First-principles data

| Formula | Space group | Case | Method | Remark | Calculated band gap [eV] | experiment |
|---|---|---|---|---|---|---|
| In7As3Sb4 | Cm | - | r2SCAN meta-GGA | - | 0.00 | - |
| Al$_5$GaN$_6$ | P31m | - | GW (G0W0@PBE) | - | 5.33 | - |
| V2CO | R-3m | - | GGA-PBEsol | - | 0.00 | - |
| HfZr$_3$O$_8$ | P-42m | - | PBE0@PBE | - | 6.90 | - |
| TiSi$_3$O$_8$ | P3m1 | - | r2SCAN meta-GGA | - | 4.73 | - |
| CoAg | Pmmn | - | GGA-PBE | - | 0.00 | - |
| NiAu | P4/mmm | no spin | r2SCAN+rVV10 | - | 0.00 | - |
| β-Ti | - | P = 10 GPa | GGA-PBE | - | 0.00 | Ti (β (bcc), Im-3m) at ambient pressure: band gap 0 eV (metallic, no gap) |
| 3C-SiC | F-43m | +2% biaxial strain in the (111) plane, other dimensions held | DFT-LDA | - | 1.24 | unstrained SiC (beta, F-43m): band gap 2.4 eV |
| Sc$_2$GaAlS$_6$ | R3 | ε_[0001] = -1%, uniaxial | B3LYP | - | 2.82 | - |
| hexagonal CdTe | - | ε_[0001] = -1.5%, uniaxial | GLLB-SC | - | 1.31 | CdTe (P63mc): band gap 1.47 eV (film, UV-Vis absorption) |
| Pb2TiMnO6 | P4/mmm | - | HSE06 hybrid DFT | - | 0.00 | - |
| Rb$_2$SeCl$_3$I$_3$ | R3m | P = 6 GPa | HSE06 hybrid DFT | - | 1.40 | - |
| HfSiO$_4$ | R-3m | +1.5% biaxial strain parallel to (0001), zero out-of-plane strain | HSE06@PBE | - | 6.30 | unstrained HfSiO4 (amorphous): band gap 6.0 eV |
| Na$_2$SrGeS$_4$ | I-42m | - | GGA-PBEsol | - | 2.43 | Na2SrGeS4 (R3c): band gap 3.8 eV (powder, optical absorption edge) |
| SnSe | - | 2D form, in-plane ε$_{xx}$ = ε$_{yy}$ = +0.75% | GLLB-SC | - | 1.59 | - |
| wurtzite-derived ZnSiN$_2$ | - | ε_[100] = +1.5%, uniaxial | HSE06@PBE | - | 4.86 | - |
| In$_4$GaYN$_6$ | Cm | - | GW (G0W0@PBE) | - | 1.10 | - |
| anatase-type ZrO$_2$ | - | ε_[001] = -1.5%, uniaxial | GGA-PBEsol | - | 3.82 | unstrained ZrO2 (phase not stated): band gap 5.8 eV (indirect) |
| ZnSc2Se4 | - | sheet | HSE06 hybrid DFT | - | 1.78 | - |
| NbWSi$_2$ | Pmmm | P = 3 GPa | WC | - | 0.00 | - |
| Nb$_3$TaO$_8$ | C222 | +2% biaxial strain parallel to (100), zero out-of-plane strain | r2SCAN meta-GGA | - | 0.00 | - |
| GeSi$_4$ | R3m | -2.25% uniaxial deformation along [11-20], cell otherwise fixed | GFN1-xTB (tight binding) | doubtful: the gap is so narrow that the bands may be crossed or inverted | 0.07 | Si0.8Ge0.2 (alloy, amorphous): optical gap 1.62 eV (film, hydrogenated (a-Si1-xGex:H), glow discharge) |
| HfSnSe$_4$ | P-3m1 | biaxially strained by +0.8% in the (0001) plane | HSE06@PBE | - | 0.95 | - |
| BaAl$_2$TiO$_6$ | P4/mmm | in the unit cell of BaAl$_2$HfO$_6$ | GGA-PBE | - | 0.39 | - |
| InBi | P63mc | on the lattice of InSb | HSE06 hybrid DFT | - | 0.00 | - |
| LiWO$_3$ | R-3c | - | r2SCAN+D3(BJ) | - | 0.00 | - |
| BeIn$_2$P$_2$S | P-6m2 | - | GGA-PBE | - | 0.26 | - |
| MgZn$_4$S$_5$ | I-4m2 | - | B3LYP | - | 3.67 | - |
| GaAl$_2$PAs$_2$ | I-4m2 | +3% biaxial strain parallel to (001), zero out-of-plane strain | PBE0@PBE | - | 2.20 | - |
| W3MoS4Se4 | Pm | - | optB88-vdW | - | 0.71 | - |
| rutile NiF2 | P42/mnm | +3% biaxial strain in the (001) plane | GGA-PBEsol | doubtful | 0.00 | unstrained NiF2 (P42/mnm): band gap 9.0 eV |